DFT results

Calculations on Cd2HgS2Se (Cm) with DFT-r2SCAN yield a highest zone-centre vibration of the computed cell of 281.6 cm⁻¹. With r2SCAN+rVV10, we obtain for HfMoSe2Te2 (P3m1) (remark: without LO-TO splitting) a highest zone-center phonon frequency of 256 cm⁻¹. Calculations on trigonal HfPt2S4Se2 (P-3m1, no. 164) with DFT-r2SCAN yield a hole mass (harmonic mean over directions) of 1.195 m_e. With PET-OMat-S (machine-learned potential), we obtain for orthorhombic CsRb3Sr2Ca2As4 (Fmm2, no. 42) (pressure: 1 GPa) a volume of 36.8 Å³ per atom. Calculations on monoclinic BaPdO3 (C2/m, no. 12) with DFT-PBEsol yield a theoretical smallest direct gap of 1.660 eV. Calculations on hexagonal YNi6P4 (P-6m2, no. 187) with SevenNet-l3i5 (machine-learned potential) yield a formation energy of -0.74 eV per atom. Experiment gives HgSe (F-43m) a highest zone-centre phonon of 132 cm⁻¹ (far-infrared reflectivity). Calculations on HgSe (R3m) with DFT-r2SCAN (remark: without LO-TO splitting) yield a highest zone-center phonon frequency of 171 cm⁻¹. Calculations on trigonal Ga3N2As (P3m1, no. 156) with DFT-r2SCAN (remark: without LO-TO splitting) yield a highest zone-center phonon frequency of 650 cm⁻¹. With DFT-HSE06, we obtain for orthorhombic SnSi7 (Pmm2, no. 25) (at the lattice parameters of GeSi7) a theoretical smallest direct gap of 0.821 eV. In the lab, BaCO3 (Pnma) shows a formation enthalpy of -1218.8 kJ/mol (298 K). Calculations on monoclinic BaCO3 (C2/m, no. 12) with vdW-DF-cx (remark: doubtful: it includes the strain energy of another functional's geometry) yield a formation energy of -2.37 eV per atom. Calculations on monoclinic PNO (Cc, no. 9) (+1% biaxial strain parallel to (001)) with DFT-PBEsol yield an energy relative to the unstrained cell of 0.466 meV/atom and a mean in-plane stress, positive in tension of 0.730 GPa. Calculations on Cd2YPO6 (R-3) with DFT-r2SCAN yield a formation energy of -2.19 eV per atom.